GeS2 [P21/c] | r2SCAN+D3(BJ) | ΔEf -0.47 eV atom⁻¹; vs experiment: GeS2 (phase not stated): formation enthalpy -125.4 kJ/mol (298 K)
RhPt2Zn [Cmmm] | r2SCAN meta-GGA | ΔEf -0.34 eV atom⁻¹
perovskite MgGeO3 | GGA-PBEsol | ΔEf -2.14 eV atom⁻¹; vs experiment: MgGeO3 (phase not stated): formation enthalpy -1208.3 kJ/mol (298 K)
B2 RhAl [#221] | TPSS | ΔEf -1.09 eV atom⁻¹; vs experiment: formation enthalpy -212.7 kJ/mol (powder, direct synthesis calorimetry)
Cu2 Hg1 Se3 Sn1 Te1 [#8] | PET-OMat-S (machine-learned potential) | ΔEf -0.24 eV atom⁻¹
full-Heusler TiNi2Sn | DFT-LDA | ΔEf -0.51 eV atom⁻¹; vs experiment: formation enthalpy -0.485 eV/atom (298 K, direct reaction calorimetry)
TaW2Cr [Imm2] | RPA@r2SCAN | ΔEf 0.02 eV atom⁻¹
SnPb3Se3Te [R3m] | r2SCAN meta-GGA | ΔEf -0.46 eV atom⁻¹
Ca6 Hf1 Se8 [#225] | optB88-vdW | ΔEf -2.01 eV atom⁻¹
Be1 Cu2 Sn1 Te4 [#82] | optB86b-vdW | ΔEf -0.16 eV atom⁻¹
Ba1 O3 Pd1 [#12] | vdW-DF | ΔEf -1.79 eV atom⁻¹
CaZnGa2 [R-3m] | r2SCAN+D3(BJ)+SOC | ΔEf -0.37 eV atom⁻¹
Cs1 Sb1 Sn1 [#156] | PET-OMAD-S (machine-learned potential) (remark: doubtful: it relaxed to a cell whose proportions differ from the given one's by over 8%) | ΔEf -0.35 eV atom⁻¹
ordered Ta3.5Nb0.5Pt [#38] | GGA-PBEsol | ΔEf -0.22 eV atom⁻¹
Ag1 F6 K1 Pb1 [#149] | HSE06 hybrid DFT | ΔEf -2.06 eV atom⁻¹
NiPt2B3 [C2/m] | r2SCAN meta-GGA | ΔEf -0.17 eV atom⁻¹